Computed values

Task: estimate the r2SCAN result for Hf2N2S (P-3m1) (at 6 GPa).
Answer: calculated band gap 1.20 eV

Task: estimate the LDA result for NbMn4Mg (F-43m).
Answer: calculated band gap 0.00 eV

Task: estimate the SCAN0 result for BiAlTe3 (P21/m).
Answer: calculated band gap 1.18 eV

Task: estimate the HSE06 result for Pb4CdSTe4 (R-3m) (+1.6% biaxial strain in the (0001) plane, other dimensions held).
Answer: calculated band gap 1.02 eV

Q: What does HSE06 give for CaAl2C2 (P-3m1)?
A: The calculated band gap is 1.60 eV.

Task: estimate the LDA result for stannite-type copper cobalt tin selenide.
Answer: calculated band gap 0.00 eV

Q: What does rVV10 give for Li2MgBr4 (Cmmm) (+2.25% shear strain between [100] and [001])?
A: The calculated band gap is 4.22 eV.

Task: estimate the HSE06+D3(BJ) result for Zr3S3Se2Te (Cm) (-0.75% biaxial strain in the (001) plane).
Answer: calculated band gap 0.39 eV

Task: estimate the EV93 result for Al6P3As2Sb (Pmm2).
Answer: calculated band gap 1.20 eV

Task: estimate the LAK result for stannite-type copper cadmium tin selenide (-3.6% biaxial strain in the (100) plane).
Answer: calculated band gap 0.20 eV
In experiments on unstrained Cu2CdSnSe4 (I-42m), the band gap is 0.89 eV.

Q: What does HSE06 give for Lu2TiO5 (C2/c)?
A: The calculated band gap is 4.73 eV.

Task: estimate the AM05 result for Sc3AlN4 (R-3m) (+2% biaxial strain in the (0001) plane, other dimensions held) (remark: doubtful: the gap is so narrow that the bands may be crossed or inverted).
Answer: calculated band gap 0.12 eV

Task: estimate the HSE06 result for Cs2MgBr4 (I4/mmm).
Answer: calculated band gap 4.90 eV

Task: estimate the SCAN+rVV10 result for HgInPTe (R3m) (+3% biaxial strain in the (10-10) plane, other dimensions held) (remark: doubtful: the gap is so narrow that the bands may be crossed or inverted).
Answer: calculated band gap 0.03 eV

Task: estimate the HSE06 result for Sr2OTe (P4/nmm) (on the lattice of Ba2OTe).
Answer: calculated band gap 2.87 eV

Q: What does PBEsol+D3 give for Ga2AlP3 (I-4m2) (at 1.5 GPa)?
A: The calculated band gap is 1.45 eV.

Task: estimate the evGW@r2SCAN result for CaO2 (calcium peroxide) (C2/c) (-1.5% biaxial strain in the (001) plane).
Answer: calculated band gap 7.42 eV

Q: What does r2SCAN give for LaY2TiO (P4/mmm) (on the lattice of LaY2ZrO)?
A: The calculated band gap is 0.00 eV.

Task: estimate the HISS result for AgPdSn (Amm2).
Answer: calculated band gap 0.00 eV

Q: What does HSE06 give for Sn2Pb2S2TeSe (Pm)?
A: The calculated band gap is 1.00 eV.

Task: estimate the optB88-vdW result for LiNbO3-type lithium tantalate.
Answer: calculated band gap 3.82 eV
When it is measured, the band gap is 4.64 eV (optical absorption edge).

Task: estimate the PBEsol+DMFT result for ZnFeSb (P4/nmm).
Answer: calculated band gap 0.00 eV

Task: estimate the QSGW result for KSrP (F-43m).
Answer: calculated band gap 2.55 eV

Task: estimate the HSE06 result for Hg4C4PN7 (P1).
Answer: calculated band gap 3.13 eV

Task: estimate the B3LYP result for GaAl2P3 (Imm2) (+2% uniaxial strain along [100], other dimensions held).
Answer: calculated band gap 2.84 eV

Task: estimate the PBE0 result for MgPb4Se2S3 (Imm2).
Answer: calculated band gap 1.40 eV

Q: What does HSE06 give for RuNi2Ag (R-3m)?
A: The calculated band gap is 0.00 eV.

Task: estimate the HSE06 result for LuIr2B2N (I4/mmm).
Answer: calculated band gap 0.00 eV

Task: estimate the HSE06 result for CaCu2Sn2 (C2/m) (-1.5% uniaxial strain along [001]).
Answer: calculated band gap 0.00 eV

Q: What does HSE06+D3 give for N (nitrogen) (Cmcm) (+3% uniaxial strain along [010])?
A: The calculated band gap is 9.62 eV.
As measured, N2 (Pa-3) has an optical gap of 8.5 eV (film, 6 K, VUV absorption).

Task: estimate the HSE06 result for ScHfAuZn (P4mm).
Answer: calculated band gap 0.00 eV

Task: estimate the HISS result for HfSn2S4Se2 (P-3m1).
Answer: calculated band gap 1.80 eV